First-principles data

Formula  Symmetry  System  Method  Remark  Result  experimental value
cubic SrTiO3  Pm-3m  -  r2SCAN+rVV10  -  formation energy -3.5 eV per atom  formation enthalpy = -1653 kJ/mol, or -3.427 eV/atom (perovskite, galvanic cell measurements)
cubic AcAlNi  No. 198  -  DFT (r2SCAN)  -  volume 23 A^3/atom  -
orthorhombic Hg2MgSe3  No. 44  temperature: 300, doping: 20  r2SCAN with spin-orbit coupling  -  doping-optimized n-type power factor at room temperature for a 10 fs scattering time 1.0 μW/(cm K²); maximum n-type power factor along the best axis at room temperature (τ = 10 fs) 1.1 μW/(cm K²); conductivity effective mass at a hole concentration of 10²⁰ cm⁻³ and 300 K 0.83 m₀; p-type PF_max (300 K, τ = 10 fs) 7.9 μW/(cm K²); maximum p-type power factor along the best axis at room temperature (τ = 10 fs) 11.4 μW/(cm K²)  -
rhombohedral KO2Sm  No. 166  O vacancy  r2SCAN, against HSE06's band edges  4f levels left out  depth of the V_O donor level below the conduction band edge 1.04 eV; deepest defect level measured from the nearest band edge 2.61 eV  -
trigonal Ge2O6Zr  No. 162  -  hybrid DFT (HSE06)  -  magnetic moment per atom 0.0 μB per atom  -
monoclinic B26N27Ru  No. 8  -  hybrid DFT (HSE06)  -  calculated band-gap energy 2.1 eV  -
tetragonal AgGaI4  No. 82  -  hybrid DFT (HSE06)  -  calculated smallest direct gap 3.34 eV  -
orthorhombic CdHg2S2Te  No. 36  -  r2SCAN+rVV10  -  ρ_calc 6.92 g/cm^3; E_hull (compound itself excluded from the hull) 70 meV/atom; E_coh per atom 2.22 eV per atom  -
tetragonal Cl5Tl3Zn  No. 140  -  HSEsol  -  volume 27 A^3/atom  -
orthorhombic CeHfNi2  No. 38  (001) surface plane  RPA, on RPBE's structures  -  RPA adsorption energy of CO -1.82 eV  -
tetragonal Cu4Ti3  No. 139  -  DFT (r2SCAN)  -  shear modulus G 68 GPa; elastic modulus 177 GPa  -
W7Mo  R-3m  -  DFT (r2SCAN)  -  shear modulus G 158 GPa; elastic modulus 406 GPa  -